[PBEsol] HfSTe, ultrathin sheet, +2.4% in-plane biaxial strain: lattice parameter along the a axis = 3.821 angstrom, geometric thickness (center to center of the outermost atoms) = 3.123 angstrom
[r²SCAN] rock-salt lithium chloride, Ag_Li defect, 1-in-27 replacement: lattice parameter along the a axis = 5.139 angstrom, avg. dopant–NN distance (6 neighbors) = 2.688 angstrom, lattice volume change on a per-atom basis = 1.547 %
[PBE] beta-trisilicon tetranitride, S_N defect (site 2 of 2), 1-in-16 replacement: lattice parameter along the a axis = 7.780 angstrom, unit-cell parameter c = 2.978 angstrom, avg. dopant–NN distance (3 neighbors) = 2.146 angstrom, lattice volume change on a per-atom basis = 4.989 %
[r²SCAN] chalcopyrite BeSnAs2 (I-42d), Ge substituting for Sn, 1 in 8: lattice parameter along the a axis = 5.593 angstrom, unit-cell parameter c = 11.22 angstrom, avg. dopant–NN distance (4 neighbors) = 2.477 angstrom, lattice volume change on a per-atom basis = -1.353 %
[rev-vdW-DF2] hexagonal TaCrS₄ (P-6m2, no. 187), Sn_Cr defect, 1-in-4 replacement: lattice parameter along the a axis = 3.297 angstrom, unit-cell parameter c = 12.01 angstrom, avg. dopant–NN distance (6 neighbors) = 2.555 angstrom, lattice volume change on a per-atom basis = 6.388 %
[r²SCAN] monoclinic Ga₄AsPSb₂ (Pm, no. 6), Se_P defect, 1-in-4 replacement: lattice parameter along the a axis = 6.786 angstrom, b = 4.196 angstrom, unit-cell parameter c = 7.126 angstrom, avg. dopant–NN distance (4 neighbors) = 2.589 angstrom, lattice volume change on a per-atom basis = 1.677 %
[PBE+D3(BJ)] Ga4Se3S (P3m1), Si substituting for Ga (site 3 of 4), 1 in 16: lattice parameter along the a axis = 3.741 angstrom, unit-cell parameter c = 15.72 angstrom, avg. dopant–NN distance (4 neighbors) = 2.392 angstrom, lattice volume change on a per-atom basis = -0.647 %
[PBE+D3(BJ)] hexagonal VInP₂Br₂ (P-6m2, no. 187): lattice parameter along the a axis = 3.670 angstrom, unit-cell parameter c = 11.75 angstrom
[PBEsol] orthorhombic Nb₂TiHfN₄ (Pmm2, no. 25): lattice parameter along the a axis = 2.992 angstrom, b = 5.368 angstrom, unit-cell parameter c = 5.168 angstrom
[r²SCAN] rhombohedral cesium trichlorogermanate (R3m, no. 160): lattice parameter along the a axis = 7.672 angstrom, unit-cell parameter c = 9.452 angstrom, crystallographic density D_x = 3.225 g/cm3, average distance from each atom to its closest neighbor = 2.669 angstrom, minimum nearest-neighbour distance = 2.375 angstrom [observed: CsGeCl3 (hexagonal): density 3.15 g/cm³ (298 K)]
[PBE+D3(BJ)] monoclinic Ir₂Cl₃Br₃ (Pm, no. 6), S_Cl defect (site 6 of 6), 1-in-12 replacement: lattice parameter along the a axis = 6.198 angstrom, b = 6.328 angstrom, unit-cell parameter c = 10.71 angstrom, avg. dopant–NN distance (2 neighbors) = 2.249 angstrom, lattice volume change on a per-atom basis = -0.373 %
[r²SCAN] rock-salt AlAs (Fm-3m), Si substituting for Al, 1 in 16: lattice parameter along the a axis = 5.254 angstrom, avg. dopant–NN distance (6 neighbors) = 2.586 angstrom, lattice volume change on a per-atom basis = -0.293 %
[PBE+D3(BJ)] hexagonal VBiS₄ (P-6m2, no. 187): lattice parameter along the a axis = 3.407 angstrom, unit-cell parameter c = 12.00 angstrom
[PBE+D3(BJ)] trigonal PtIrO₄ (P-3m1, no. 164), -1.6% biaxial strain in the (0001) plane: lattice parameter along the a axis = 3.094 angstrom, unit-cell parameter c = 8.518 angstrom
[PBE] lithium zinc nitride (LiZnN), slab model of the (110) surface, roughly 10 angstroms thick: lattice parameter along the a axis = 3.483 angstrom, b = 4.926 angstrom, average distance from each atom to its closest neighbor = 2.069 angstrom, geometric thickness (center to center of the outermost atoms) = 9.466 angstrom
[PBEsol] cubic FeHfSe (F-43m, no. 216): lattice parameter along the a axis = 5.738 angstrom, crystallographic density D_x = 11.02 g/cm3, average distance from each atom to its closest neighbor = 2.485 angstrom, minimum nearest-neighbour distance = 2.485 angstrom
[PBE] monoclinic PtTi₇Si₈ (Pm, no. 6), Al_Si defect (site 1 of 8), 1-in-16 replacement: lattice parameter along the a axis = 6.473 angstrom, b = 3.720 angstrom, unit-cell parameter c = 9.966 angstrom, avg. dopant–NN distance (9 neighbors) = 2.654 angstrom, lattice volume change on a per-atom basis = 0.626 %
[r²SCAN] monoclinic Th₃B₂C₃ (P2/m, no. 10): lattice parameter along the a axis = 3.741 angstrom, b = 3.797 angstrom, unit-cell parameter c = 9.249 angstrom [observed: a = 3.703 Å (single crystal, single-crystal X-ray diffraction, on the paper's own axes)]
[PBE] MnTiP2 (P-3m1), Se substituting for P, 5.56% Se: lattice parameter along the a axis = 3.407 angstrom, unit-cell parameter c = 5.789 angstrom, avg. dopant–NN distance (6 neighbors) = 2.530 angstrom, lattice volume change on a per-atom basis = 0.903 %
[PBEsol] ZrTaS4, sheet: lattice parameter along the a axis = 3.452 angstrom, b = 6.017 angstrom, geometric thickness (center to center of the outermost atoms) = 3.031 angstrom
[PBE] trigonal YInScN₃ (P-3m1, no. 164), C_N defect (next to 6 In), doped with 16.7% carbon: lattice parameter along the a axis = 3.346 angstrom, unit-cell parameter c = 16.45 angstrom, avg. dopant–NN distance (6 neighbors) = 2.426 angstrom, lattice volume change on a per-atom basis = 1.613 %
[PBEsol] tetragonal silicon(IV) oxide (SiO₂) (I4₁/amd, no. 141): lattice parameter along the a axis = 3.501 angstrom, unit-cell parameter c = 8.471 angstrom, crystallographic density D_x = 3.844 g/cm3, average distance from each atom to its closest neighbor = 1.766 angstrom, mean bond length at the Si site for 6-fold coordination = 1.779 angstrom [observed: SiO2 (amorphous): density 2.27 g/cm³ (300 K)]
[PBE] WGeSi, (010) film, about 8 Å thick ({001} on the underlying tetragonal axes): lattice parameter along the a axis = 4.646 angstrom, b = 4.655 angstrom, average distance from each atom to its closest neighbor = 2.591 angstrom, geometric thickness (center to center of the outermost atoms) = 7.179 angstrom
[PBEsol] trigonal Ge₅Si (P3m1, no. 156): lattice parameter along the a axis = 3.984 angstrom, unit-cell parameter c = 9.718 angstrom